{"compound": "Sn₃Ge₄Si₅", "space_group": "P3m1", "system": "V_Si (q = 0) (site 4 of 5), 36-site supercell", "method": "GGA-PBEsol", "average outward displacement of the defect's nearest neighbors [Å]": -0.172, "maximum change in position of a host atom [Å]": 0.435}
{"compound": "indium gallium antimonide (In₆GaSb₇)", "space_group": "R3m", "system": "In_Sb (q = 0) (site 5 of 7), vs. pure elements, 42 atoms/cell", "method": "PET-OMat-S (machine-learned potential)", "formation energy [eV]": 1.22}
{"compound": "CuAlSi₂N₄", "space_group": "I4̄", "system": "Zn_Al, 1 out of 4", "method": "GGA-PBE", "remark": "doubtful", "net spin magnetic moment per cell [μ_B]": 0.992}
{"compound": "aluminum antimonide (AlSb)", "space_group": "Cmc2₁", "system": "V_Sb (q = 0), Al-rich chemical potentials, 32 atoms per supercell, biaxial ε∥ = +0.5% in (112̄0)", "method": "GGA-PBEsol", "formation energy [eV]": 3.23}
{"compound": "In₂Al₂S₅O", "space_group": "C2", "method": "WC", "remark": "doubtful: it includes the strain energy of another functional's geometry", "formation energy [eV atom⁻¹]": -1.12}
{"compound": "indium aluminum gallium phosphide (In₄Al₃GaP₈)", "space_group": "P3m1", "method": "MACE-MPA-0 (machine-learned potential)", "VRH shear modulus G [GPa]": 36.20, "Young's modulus (Voigt–Reuss–Hill average) [GPa]": 94.11, "elastic constant C11 [GPa]": 131.5, "elastic constant C12 [GPa]": 63.58, "elastic constant C13 [GPa]": 43.66, "elastic constant C33 [GPa]": 140.6}
{"compound": "Ga3AlP2As2", "space_group": "Cm", "system": "(010) surface, 5.9 Å film", "method": "r²SCAN", "remark": "doubtful: it includes the strain energy of another functional's geometry", "surface formation energy [J/m^2]": 0.88}
{"compound": "B₂AsSb", "space_group": "R3m", "method": "GGA-PBEsol", "computed widest DOS gap near the Fermi level EF [eV]": 0.751, "computed energy of the lowest unoccupied state relative to the highest occupied state [eV]": 0.751}
{"compound": "TaSn₂GeO₈", "space_group": "I4̄2m", "method": "GGA-PBE", "volume [Å^3/atom]": 11.1}
{"compound": "(101̄0) wurtzite CdTe surface", "system": "3.9 Å thick layer", "method": "GGA-PBEsol", "remark": "doubtful: it includes the strain energy of another functional's geometry", "surface formation energy [J/m^2]": 0.22}
{"compound": "AlBN2", "space_group": "Pmc21", "method": "PET-OMAD-S+D3(BJ) (machine-learned potential)", "formation energy [eV atom⁻¹]": -1.25}
{"compound": "CoFe", "space_group": "R-3m", "system": "(11-20) surface, 8.9 Å film", "method": "MACE-MPA-0 (machine-learned potential)", "surface formation energy [J/m^2]": 2.38}
{"compound": "yttrium scandium indium nitride (YSc₂In₃N₆)", "space_group": "C2/m", "method": "SevenNet-l3i5+D3(BJ) (machine-learned potential)", "formation energy [eV atom⁻¹]": -0.94}
{"compound": "KHS", "space_group": "P21/m", "system": "(010) surface, 9.7 Å film", "method": "GGA-PBEsol", "IP [eV]": 4.94}
{"compound": "beryllium zinc sulfide (BeZn₂S₃)", "space_group": "P3m1", "method": "r²SCANh", "computed widest DOS gap near the Fermi level EF [eV]": 4.035, "computed energy of the lowest unoccupied state relative to the highest occupied state [eV]": 4.035}
{"compound": "hafnium zirconium titanium oxide (HfZr₂TiO₈)", "space_group": "Pmm2", "method": "GGA-PBE", "average ε∞": 6.093}
{"compound": "diamond-cubic Ge", "space_group": "Fd3̄m", "system": "N_Ge, 6.25% N doping", "method": "HSEsol", "remark": "doubtful: the step to a band edge, which was taken from another method's bands, may not hold here", "computed energy of the lowest unoccupied state relative to the highest occupied state [eV]": 0.000}
{"compound": "gallium aluminum arsenide (GaAl₅As₆)", "space_group": "Pmm2", "system": "P_As (site 2 of 4), 1 out of 12", "method": "HSE06@PBE", "computed widest DOS gap near the Fermi level EF [eV]": 2.066, "computed energy of the lowest unoccupied state relative to the highest occupied state [eV]": 2.066}
{"compound": "YCoGa5", "space_group": "P4/mmm", "method": "GGA-PBEsol", "density of states N(E) averaged over approximately EF ± 0.4 eV [states/eV per atom]": 0.353}
{"compound": "cesium rubidium chloride (CsRbCl₂)", "space_group": "P3̄m1", "system": "(101̄0)-oriented surface, 16.0 Å thick layer", "method": "PW91", "conduction band minimum below the vacuum level [eV]": 1.82}
{"compound": "WSBr", "space_group": "F4̄3m", "system": "Re_W, 1 out of 8", "method": "HSE", "computed widest DOS gap near the Fermi level EF [eV]": 1.157, "computed energy of the lowest unoccupied state relative to the highest occupied state [eV]": 0.000}
{"compound": "Bi₂O₂Se", "space_group": "I4/mmm", "method": "r²SCAN", "remark": "doubtful: it includes the strain energy of another functional's geometry", "formation energy [eV atom⁻¹]": -1.09, "experiment": "formation enthalpy = -438 kJ/mol, or -0.907 eV per atom (give or take 0.035, at 298 K, from decomposition pressures)"}
{"compound": "XA-type Cr₂CoAl", "method": "GGA-PBE", "remark": "doubtful", "density of states N(E) averaged over approximately EF ± 0.2 eV [states/eV per atom]": 0.837, "mean carrier speed at the Fermi energy [10⁵ m/s]": 1.633}
{"compound": "palladium silicide (PdSi)", "system": "(100) film, thickness ~11 Å, Al replacing the outermost Si atoms", "method": "r²SCAN", "density of states N(E) averaged over approximately EF ± 0.2 eV [states/eV per atom]": 0.441}
{"compound": "hcp Zn", "space_group": "P63/mmc", "method": "GGA-PBEsol", "cell parameter a [Å]": 2.643, "c-axis lattice parameter [Å]": 4.645, "density [g/cm³]": 7.729, "average nearest-neighbor distance [Å]": 2.643, "mean bond length at the Zn site for 12-fold coordination [Å]": 2.711, "experiment": "a = 2.66, c = 4.95 Å (hcp), density = 7.13 g/cm³ (distorted hcp)"}
{"compound": "(1 0 0) rutile VO₂ surface", "system": "9.1 Å thick layer", "method": "DFT-LDA", "remark": "doubtful: it includes the strain energy of another functional's geometry", "surface formation energy [J/m^2]": 1.15}
{"compound": "lead sulfide (PbS)", "system": "(110) film, thickness ~8 Å, Zn replacing the outermost Pb atoms", "method": "HSE", "computed energy band gap [eV]": 1.28}
{"compound": "BiSb3", "space_group": "R3m", "system": "Ge substituting for Sb (next to 6 Sb), 1 in 21", "method": "GGA-PBEsol", "cell parameter a [Å]": 4.334, "c-axis lattice parameter [Å]": 22.72, "average distance from the dopant site to its 6 nearest neighbors [Å]": 2.986, "relative change in volume per atom [%]": -1.075}
{"compound": "BNbO4", "space_group": "I41/amd", "system": "(110) surface, 6.7 Å film", "method": "GGA-PBEsol", "computed minimum direct energy gap [eV]": 2.690}
{"compound": "hafnium zirconium aluminum nitride (Hf₃ZrAl₄N₈)", "space_group": "P3̄m1", "method": "GGA-PBE", "density of states N(E) averaged over approximately EF ± 0.4 eV [states/eV per atom]": 0.231, "enthalpy of mixing ΔH_mix from the P3̄m1 end members ZrAlN₂ and HfAlN₂ [meV atom⁻¹]": -1.558}
{"compound": "B2 MgTl", "method": "GGA-PBEsol", "cell parameter a [Å]": 3.616, "experiment": "a = 3.63 Å (CsCl type)"}
{"compound": "Mo₂S₃Se", "space_group": "P1̄", "system": "W_Mo (next to 4 S and 2 Se), 1 out of 8", "method": "HSE06@PBE", "computed widest DOS gap near the Fermi level EF [eV]": 1.207, "computed energy of the lowest unoccupied state relative to the highest occupied state [eV]": 1.207, "experiment": "Mo2S3Se (alloy, P63/mmc): optical gap = 1.79 eV (1 layer, photoluminescence)"}